At the GGA-PBE level, tetragonal silver tetrafluoroaurate (I4/mcm) shows a volume of 15.9 Å³ per atom. In the lab, AgAuF4 (I4/mcm) shows a volume of 15.12 Å³/atom (diffraction).
According to r²SCAN+D3(BJ), Ruddlesden-Popper strontium orthostannate (I4/mmm) (-1.2% biaxial strain in the (100) plane) has a calculated band gap of 3.77 eV. In the lab, unstrained Sr2SnO4 (Cmce) shows an optical gap of 4.6 eV (roughly, at an unstated temperature, by optical absorption).
According to LDA, aluminum nitride (+1.6% biaxial strain in the (10-10) plane) has a lowest optical phonon at the zone centre (negative if imaginary) of 236.1 cm⁻¹ and a mean electronic relative permittivity of 4.465. Measurements on unstrained AlN (P63mc) find an electronic permittivity of 4.6.
According to LDA, hexagonal diamond (carbon) (at 6 GPa) has a calculated band gap of 3.15 eV. In the lab, C (phase not stated) at ambient pressure shows a band gap of 5.4 eV.
According to GGA-PBE, B2 HfOs (-1% biaxial strain in the (111) plane) has a density of states within about 0.2 eV of the Fermi level of 0.143 states/eV per atom, an energy relative to the unstrained cell of 4.260 meV/atom and a mean in-plane stress, positive in tension of -3.986 GPa.
At the GGA-PBE level, tetragonal Ge3La2Ni4P (P4mm) shows a lattice constant a of 4.140 Å and a lattice constant c of 9.911 Å.
At the LDA level, B2 CoFe (Pm-3m) (remark: without LO-TO splitting) shows a highest zone-center phonon frequency of 264 cm⁻¹.
According to GGA-PBE, Zn2HfSnO6 (R3) (-0.8% biaxial strain in the (10-10) plane) has a lattice constant c of 14.29 Å, a density of 7.411 g/cm³, a mean distance to the nearest neighbour of 2.006 Å, a shortest distance from Hf to its first shell of neighbours of 2.053 Å, a longest distance from Hf to its first shell of neighbours of 2.152 Å and a strain normal to the (10-10) plane of 0.580 %.
At the AM05 level, cubic InN4Sc3 (Pm-3m) shows a calculated smallest direct gap of 0.620 eV.
At the r²SCAN level, hexagonal Ni2In (P63/mmc) (at 4 GPa) (remark: doubtful) shows a density of states within about 0.2 eV of the Fermi level of 0.598 states/eV per atom.
According to LDA, rhombohedral Sb2SeTe2 (R3m) has a bulk modulus of 47 GPa. Measurements on Sb2SeTe2 (R-3m) find a bulk modulus of 44 GPa (powder, high-pressure X-ray diffraction).
According to BKS (force field), SiO2 (P6222) (+3% biaxial strain in the (0001) plane, other dimensions held) has an energy relative to the unstrained cell of 26.91 meV/atom and a mean in-plane stress, positive in tension of 9.951 GPa.
At the GW (G0W0 from PBE) level, CdI2-type silicon disulfide shows a calculated smallest direct gap of 2.989 eV.
According to PET-MAD-S 1.6 (machine-learned potential), rhombohedral MoSi2Zr (R-3m) has an elastic constant C44 of 116.8 GPa, a Poisson's ratio (Hill average) of 0.324, a longitudinal speed of sound in a polycrystal of 5.981 km/s, a transverse speed of sound in a polycrystal of 3.053 km/s and an elastic Debye temperature of 393.4 K.
At the SevenNet-l3i5 (machine-learned potential) level, SrPdO2 (P4/mmm) shows a formation energy of -1.60 eV per atom.
According to r²SCAN, monoclinic Cu7InO4 (C2/m) has a lowest optical phonon at the zone centre (negative if imaginary) of 33.53 cm⁻¹.